hybrid DFT (HSE06) gives CaYCd2 (Fm-3m) a V/N of 27.1 Å^3/atom.

DFT (PBEsol) predicts that BaMg2SbBi (Cm) has a V/N of 32.5 Å^3/atom.

optPBE-vdW predicts that TaTiV2N4 (Pmm2) has a V/N of 9.7 Å^3/atom.

DFT (r2SCAN) gives CsHg4P2As (P4/mmm) a V/N of 27.5 Å^3/atom.

PET-OMAD-S (machine-learned potential) gives MgCd2Hg2S5 (Imm2) a V/N of 24.5 Å^3/atom.

PET-OMAD-S+D3(BJ) (machine-learned potential) gives CaMgS2 (Cmcm) a V/N of 20.9 Å^3/atom.

hybrid DFT (HSE06) gives V4Cr (R-3m) (at 12 GPa) a V/N of 12.0 Å^3/atom.

DFT (r2SCAN) gives V4Ni (C2/m) a V/N of 12.6 Å^3/atom.

GAM gives Cr3N (P6322) a V/N of 10.2 Å^3/atom.

DFT (PBEsol) predicts that Al3PSb2 (P3m1) has a V/N of 26.1 Å^3/atom.

PET-OMat-S+D3(BJ) (machine-learned potential) predicts that W2Mo2Se7S (P1) has a V/N of 19.5 Å^3/atom.

PET-OMat-S (machine-learned potential) predicts that Ag4Cd2Si2Se7S (Pm) has a V/N of 26.0 Å^3/atom.

r²SCAN+D3(BJ) predicts that InGaP2 (Cmmm) has a V/N of 23.8 Å^3/atom.

DFT (PBEsol) gives AgSbS (C2/m) (remark: doubtful: it relaxed to a cell whose proportions differ from the given one's by over 8%) a V/N of 22.7 Å^3/atom.

N12 predicts that Ga5N4As (I-4m2) has a V/N of 13.1 Å^3/atom.

hybrid DFT (HSE06) gives B19 VPt (+3% uniaxial strain along [001]) a V/N of 14.0 Å^3/atom. Measurements on unstrained VPt (P4/mmm) find a volume of 14.08 Å³/atom (diffraction).

DFT (r2SCAN) gives Ca2AuZn2 (Immm) a V/N of 22.4 Å^3/atom.

DFT (r2SCAN) predicts that La2CrMoO8 (C2) (+1% uniaxial strain along [001]) has a V/N of 13.7 Å^3/atom.

DFT-LDA predicts that Sn2S3 (C2/m) has a V/N of 21.6 Å^3/atom. When Sn2S3 (Pnma) is measured, the volume is 23.34 Å³/atom (diffraction).

HSEsol predicts that SrCaCdGa (F-43m) has a V/N of 27.9 Å^3/atom.

DFT (PBEsol) gives Mg2CdZnTe4 (P-42m) a V/N of 32.2 Å^3/atom.

DFT (PBEsol) gives Zr4Mo (C2/m) a V/N of 20.5 Å^3/atom.

DFT (r2SCAN) predicts that trigonal BaSi2 (P-3m1) has a V/N of 25.6 Å^3/atom. As measured, BaSi2 (P-3m1) has a volume of 25.20 Å³/atom (diffraction).

PET-OMat-S (machine-learned potential) predicts that Ta2NbGeSi5 (C2) has a V/N of 15.0 Å^3/atom.

SevenNet-0 (machine-learned potential) gives hexagonal MnCoGe (P63/mmc) (-1.5% uniaxial strain along [11-20]) a V/N of 12.3 Å^3/atom.

rigid-ion Morse (force field) gives Zn6TiO8 (Fm-3m) a V/N of 9.9 Å^3/atom.

PET-MAD-S 1.6 (machine-learned potential) gives MgZn2S2Se (I-4m2) a V/N of 21.6 Å^3/atom.

r²SCAN+rVV10 predicts that SrCa2Al (P4/mmm) has a V/N of 36.6 Å^3/atom.

rigid-ion Morse (force field) gives Ruddlesden-Popper Ba2ZrO4 (at 6 GPa) a V/N of 16.2 Å^3/atom. As measured, Ba2ZrO4 (I4/mmm) at ambient pressure has a volume of 17.16 Å³/atom (diffraction).

LC-ωPBE gives B2Al5As4Sb3 (R3m) a V/N of 21.7 Å^3/atom.

revTPSS predicts that TiTe (P-6m2) has a V/N of 20.6 Å^3/atom. Experimentally, TiTe (P63/mmc) has a volume of 20.34 Å³/atom (diffraction).

hybrid DFT (HSE06) predicts that Pb2Ge3C (Cm) has a V/N of 23.8 Å^3/atom.